r²SCAN gives the neutral B interstitial in D019 PtCo3 (pure-element reservoirs, 24-atom supercell) (remark: doubtful: it includes the strain energy of another functional's geometry) an energy of formation of 1.55 eV.
HISS predicts that WZnO4 (P21/c, no. 14) has a calculated band gap Eg of 2.59 eV.
rev-vdW-DF2 predicts that a slab model of the (10-10) surface of InPdPtLa (thickness ≈ 8 Å, Lu substituted for the outermost La) has a density of states within about 0.2 eV of the Fermi energy of 0.588 states/eV per atom.
HSE06 gives Mo8C3P (P422, no. 89) a calculated band gap Eg of 0.00 eV.
r²SCAN predicts that a neutral vacancy on the Ru sublattice in GaRuZrSc (P4mm, no. 99) (pure-element reservoirs, 32-atom supercell) has an energy of formation of 1.87 eV.
r²SCAN+D3(BJ)-ATM predicts that the (11-20) surface plane of TlVF2 (R-3m, no. 166) (9.8-Å-thick slab) has a work function of 2.96 eV.
HSE06 predicts that the (001) surface plane of TaLaO4 (I41/a, no. 88) (5.7-Å-thick slab) has a calculated minimum direct band gap of 5.994 eV.
r²SCAN predicts that the (001) surface of Ca5Au2 (C2/c) (3.8 Å film) has a density of states within about 0.2 eV of the Fermi energy of 0.455 states/eV per atom.
HSE06 predicts that Ir at the vanadium position (site 1 of 2) in monoclinic VInO4 (C2/m, no. 12) (site fraction 1/4) has a calculated largest Eg near the Fermi energy of 2.518 eV, a calculated electronic gap between occupied and empty levels of 2.518 eV and a net spin magnetic moment per cell of 2 μ_B.
HSE06 gives a neutral S vacancy (site 4 of 5) in a sheet of W3Mo2S10 (30-atom cell) a conduction band minimum below the vacuum level of 4.52 eV.
r²SCAN predicts that ScTe (Cmcm, no. 63) has a density of states within about 0.4 eV of the Fermi energy of 0.657 states/eV per atom.
AM05 gives TaBaSe3 (P63/mmc, no. 194) a density of states within about 0.4 eV of the Fermi energy of 0.386 states/eV per atom.
PBEsol gives Ta substituting for Pd in L12 Pd3Sn (Pm-3m) (1 in 24) a calculated electronic gap between occupied and empty levels of 0.000 eV.
HSE06 predicts that the (010) surface plane of Sn6S2SeTe3 (C2/m, no. 12) (6.4-Å-thick slab) has a calculated band gap Eg of 0.00 eV.
PBEsol predicts that a neutral Cu vacancy (site 4 of 7) in Cu14ZnGe (Amm2) (48-atom cell, from the pure elements) has an energy of formation of 1.12 eV.
vdW-DF2 gives Sc substituting for Ge in β-Ge3N4 (P63/m) (1 in 12) a net spin magnetic moment per cell of 0.921 μ_B and a highest spin magnetic moment among all atomic sites of 0.209 μ_B.
r²SCAN gives a neutral Te-on-Ga antisite in a sheet of InGaTe2 (36-atom cell) (remark: doubtful) a work function of 4.72 eV.
MACE-MPA-0 (machine-learned potential) predicts that Pd5Fe4 (I4/mmm, no. 139) has an arithmetic mean of the Voigt and Reuss shear moduli of 65.37 GPa, a Young's modulus (Voigt–Reuss–Hill average) of 172.9 GPa, a C11 of 270.6 GPa, a C12 of 87.18 GPa, a C13 of 136.7 GPa and a C33 of 201.9 GPa.
r²SCAN+D3(BJ)-ATM gives Zn2Pd6B (Fm-3m, no. 225) a density of states within about 0.2 eV of the Fermi energy of 0.381 states/eV per atom.
r²SCAN gives the (11-20) surface plane of ZnRh4Zr2Sc (R-3m, no. 166) (4.5-Å-thick slab) a ⟨dNN⟩ of 2.585 angstrom, a geometric slab thickness excluding atomic radii of 2.530 angstrom and a shortest interatomic contact of 2.509 angstrom.
PBEsol+DMFT predicts that the (001) surface of ZrCo4P2 (P42/mnm) (7.0 Å film) has a maximum long-time d-shell magnetic moment in the paramagnetic phase of 0.615 μ_B, a largest equal-time local magnetic moment of any d shell of 1.517 μ_B and an effective mass enhancement of 1.786.
HSE12s gives the (100) surface plane of SnSc5Te5 (C2/m, no. 12) (12.2-Å-thick slab) a calculated band gap Eg of 0.00 eV.
r²SCAN+SOC gives the (10-10) surface plane of PtSc6Se2 (P-62m, no. 189) (6.5-Å-thick slab) a density of states within about 0.2 eV of the Fermi energy of 1.204 states/eV per atom.
HSE06 gives Ga2Te5 (I4/m, no. 87) a calculated band gap Eg of 1.60 eV. In experiments on Ga2Te5 (I4/m), the smallest direct gap is 1.36 eV (film, optical absorption corrected for scattering).